First-principles data

Calculations on tetragonal Sr2ZnO2Cl2 (I4/mmm) with GGA-PBEsol yield a Debye temperature (elastic) of 350.9 K.
With r2SCAN meta-GGA, we obtain for orthorhombic CsRbGeBrCl3 (Imm2) a harmonic mean of the directional hole effective masses of 0.175 m_e and a highest phonon frequency at q = 0 for the cell used in the calculation of 207.0 cm-1.
With GGA-PBEsol, we obtain for rhombohedral AlBAs2 (R3m) (at 10 GPa) an average volume per atom of 16.4 Å3/atom.
With r2SCAN meta-GGA, we obtain for WCo2 (Cmcm) a minimum optical phonon frequency ω_min at the Γ point (imaginary modes negative) of 112.9 cm-1.
Calculations on tetragonal La6MnZnN2 (I4/mmm) ((110)-plane biaxial strain: -1.2%) with MACE-MPA-0 (machine-learned potential) yield a strain energy of 1.882 meV per atom and a mean biaxial stress (tension positive) of -1.017 GPa.
Calculations on tetragonal Li4OBrI (I4mm) with DFT-LDA (remark: doubtful) yield a harmonic mean of the directional hole effective masses of 1.889 m_e.
With r2SCAN meta-GGA, we obtain for orthorhombic InAl3P2As2 (Amm2) (uniaxial ε_[100] = +3.6%, ε⊥ = 0) a strain energy of 12.59 meV per atom and a uniaxial stress (+ tensile, − compressive) of 4.774 GPa.
Calculations on V3CrW2 (Amm2) with WC (remark: doubtful: it includes the strain energy of another functional's geometry) yield an excess enthalpy over a mechanical mixture of I4/mmm V2W and I4/mmm Cr2W of -34.51 meV per atom.
Calculations on tetragonal Rb2NaLiBr4 (P4mm) with DD-RSH-CAM yield a calculated E_gap of 6.73 eV.
With GGA-PBEsol, we obtain for AuO (I41/a) a calculated E_gap of 0.39 eV.
With r2SCAN meta-GGA, we obtain for monoclinic Gd2Si2O7 (C2/m) (at 20 GPa) a largest on-site spin moment of 6.894 μB.
Calculations on trigonal Hg5ZnSe2Te4 (P3m1) with GGA-PBEsol (remark: without LO-TO splitting) yield a maximum zone-center phonon frequency (no LO-TO splitting) of 182 cm-1.
Calculations on WRh4 (I4/m) with PBEsol+DMFT yield a max. long-lived d moment (PM state) of 0.096 μB, a maximum instantaneous local moment of a d shell of 1.286 μB and a quasiparticle mass enhancement factor m*/mb of 1.151.
Calculations on monoclinic NaLi2Ta3O6 (Cm) with GAM yield an average volume per atom of 10.5 Å3/atom.
Measurements on TaGeSi (P6222) find a resistivity of 60 μΩ cm (298 K). With GGA-PBEsol, we obtain for monoclinic TaGeSi (C2/c) a ρ(300 K) of 28.9 μΩ-cm.
With GGA-PBEsol, we obtain for rhombohedral ZnGa4P4S (R3m) ((11-20)-plane biaxial strain: +0.5%) an average volume per atom of 20.1 Å3/atom.
Calculations on orthorhombic YLuO3 (Pnma) ((001)-plane biaxial strain: +1.5%) with r2SCAN meta-GGA yield a unit-cell parameter a of 5.942 angstrom, a cell parameter along the b axis of 8.378 angstrom, a unit cell dimension c of 5.507 angstrom, a mass density of 7.556 g/cm³, an avg. NN distance rNN of 2.196 angstrom and a distance from yttrium to the closest atom in its first coordination shell of 2.228 angstrom.
With r2SCAN meta-GGA, we obtain for tetragonal LaMn2Ga2 (I4/mmm) (remark: not the ground state) a DOS within ~0.2 eV of EF of 0.593 states/eV per atom, a spin polarisation in the vicinity of the Fermi level of 16.60 % and a largest on-site spin moment of 3.996 μB.
With r2SCAN meta-GGA, we obtain for orthorhombic Ag3PS4 (Pmn21) ((001)-plane biaxial strain: +0.5%) (remark: without LO-TO splitting) a maximum zone-center phonon frequency (no LO-TO splitting) of 531 cm-1.
With GGA-PBEsol, we obtain for orthorhombic Cd2Mg2STe2Se (Amm2) a formation energy per atom of -0.75 eV/atom.
Calculations on tetragonal Pd3CoAg2 (P4/mmm) with PBEsol+SOC yield a calculated E_gap of 0.00 eV.
Calculations on tetragonal CaNi2As2 (I4/mmm) (lattice parameters set to CaRu2As2 values) with r2SCAN meta-GGA yield an avg. NN distance rNN of 2.563 angstrom and an average distance from the Ni site to its 4 nearest neighbors of 2.382 angstrom.
Calculations on rhombohedral In7P6As (R3m) with r2SCAN meta-GGA yield an electron effective mass m* of 0.06 m_e.
In the lab, unstrained TaTe4 (P4cc) shows a volume of 28.89 Å³/atom (diffraction). With optB88-vdW, we obtain for tetragonal TaTe4 (P4/mcc) (+1.6% strain applied along the [001] axis) an average volume per atom of 31.5 Å3/atom.